[DSH] SnSiO4 [F-43m]: calculated direct gap Eg,dir = 8.498 eV
[mBJ] SnPb₂STe₂ [I4/mmm, #139], at 3 GPa: calculated direct gap Eg,dir = 0.425 eV
[revM06] In2Si2O7 [Fd-3m], +2% biaxial strain in the (001) plane, other dimensions held: calculated direct gap Eg,dir = 5.975 eV
[rVV10] C₂₀H₁₄N₂O₂ [P1̄, #2]: calculated direct gap Eg,dir = 1.900 eV
[r²SCANh] C₂₀H₁₆Br₂ [P1̄, #2], at 3 GPa: calculated direct gap Eg,dir = 4.072 eV
[HSE06] Na2MgIBr3 [Immm], at 1.5 GPa: calculated direct gap Eg,dir = 4.684 eV, median energy of optical excitations = 9.021 eV
[LAK] In4AlP4Sb [Imm2]: calculated direct gap Eg,dir = 0.818 eV
[HSE06] Pt₈SeS₇ [P1, #1], -0.8% uniaxial strain along [010]: calculated direct gap Eg,dir = 1.272 eV, strain energy = 0.526 meV per atom, uniaxial stress (+ tensile, − compressive) = -1.176 GPa
[DD-PBE0] C₆H₈N₁₀O₁₀ [P1̄, #2], -0.5% biaxial strain in the (001) plane: calculated direct gap Eg,dir = 5.076 eV
[HSE06] Al₇P₆Sb [Cm, #8]: calculated direct gap Eg,dir = 1.210 eV
[M06-SX] Hg₃MgSeTe₃ [P3m1, #156]: calculated direct gap Eg,dir = 0.313 eV, directionally averaged hole effective mass (harmonic mean) = 0.110 m_e
[HSE06+D3] HRhS2 [Pmn21], +1.6% biaxial strain in the (010) plane: calculated direct gap Eg,dir = 1.640 eV, strain energy = 4.711 meV per atom, ⟨σ∥⟩ (tension positive) = 3.022 GPa
[r2SCAN] CdCa₃O₄ [Pmmm, #47]: calculated direct gap Eg,dir = 3.198 eV
[HSE06] AgBC₄N₄ [P4̄3m, #215], -1.6% biaxial strain in the (001) plane: calculated direct gap Eg,dir = 6.123 eV, median energy of optical excitations = 10.42 eV, strain energy = 0.476 meV per atom, ⟨σ∥⟩ (tension positive) = -0.188 GPa
[GW (G0W0@PBE)] Ge2SSe [Pmn21], -0.8% biaxial strain in the (010) plane: calculated direct gap Eg,dir = 1.303 eV [expt.: unstrained Ge2SSe (alloy, Pnma): smallest direct gap 1.38 eV (polarised absorption and photoreflectance)]
[HSE06+D3(BJ)] C₁₄H₁₄B₂N₂O₁₂Pt [P1̄, #2], at 1.5 GPa: calculated direct gap Eg,dir = 2.825 eV
[DD-RSH-CAM] AgCs₂Br₇ [I4/mmm, #139], on the lattice of Rb2AgBr7: calculated direct gap Eg,dir = 1.458 eV
[HSE06] HgCu₂GeSeTe₃ [Cm, #8], -1.2% biaxial strain in the (001) plane (remark: doubtful): calculated direct gap Eg,dir = 0.400 eV
[M08-HX] Na₂SiSe₃ [Cmc2₁, #36], +1% biaxial strain in the (001) plane: calculated direct gap Eg,dir = 5.239 eV
[HSE06+D3] SiP₂O₆F₂ [P3̄, #147], +1.5% biaxial strain in the (0001) plane: calculated direct gap Eg,dir = 8.652 eV, strain energy = 1.843 meV per atom, ⟨σ∥⟩ (tension positive) = 1.977 GPa
[GLLB-SC] Cu4AlGa2BS8 [C2]: calculated direct gap Eg,dir = 2.938 eV
[LDA] chalcopyrite SnCdP₂ [I4̄2d, #122], +3.6% shear strain between [110] and [001] (remark: doubtful: the gap is so narrow that the bands may be crossed or inverted): calculated direct gap Eg,dir = 0.123 eV [expt.: unstrained SnCdP2 (I-42d): band gap 1.23 eV (77 K, direct, A transition, photoluminescence)]
[HSE06] MgCdSSe [R3m], +0.75% uniaxial strain along [0001]: calculated direct gap Eg,dir = 2.158 eV, strain energy = 0.313 meV per atom, uniaxial stress (+ tensile, − compressive) = 0.521 GPa
[M06-2X] 2H-CuAlO2 [P63/mmc]: calculated direct gap Eg,dir = 7.565 eV, median energy of optical excitations = 11.95 eV
[r2SCAN] Ta₂ScLuN₄O₂ [Fmm2, #42]: calculated direct gap Eg,dir = 1.654 eV
[DD-RSH-CAM] Ca6SO2F6 [P-31m]: calculated direct gap Eg,dir = 7.862 eV
[HSE06+D3(BJ)] TeSe₂ [P3̄m1, #164] (remark: doubtful: the gap is so narrow that the bands may be crossed or inverted): calculated direct gap Eg,dir = 0.093 eV
[M06-SX] Cu₂ZnSiTe₃S [Pc, #7]: calculated direct gap Eg,dir = 1.407 eV, median energy of optical excitations = 5.184 eV
[HSE06] Rb4HfS4 [I-42m], at 4 GPa: calculated direct gap Eg,dir = 4.065 eV
[GW (G0W0@r²SCAN)] Cu2CdSiS3Se [Cm]: calculated direct gap Eg,dir = 1.603 eV
[r2SCAN] RbYIn2Br6 [R3], -1.6% biaxial strain in the (10-10) plane: calculated direct gap Eg,dir = 3.724 eV
[HSE06] Li2HgSiSe4 [Pmn21]: calculated direct gap Eg,dir = 2.426 eV, median energy of optical excitations = 6.398 eV